PBEsol+D3(BJ) run on hexagonal zinc sulfide finished: volume = 19.1 Å³/atom [measured: volume 19.81 Å³/atom (diffraction)]
LDA run on marcasite-type iron diphosphide (space group Pnnm), under biaxial strain of +4.5% in the (001) plane finished: volume = 13.0 Å³/atom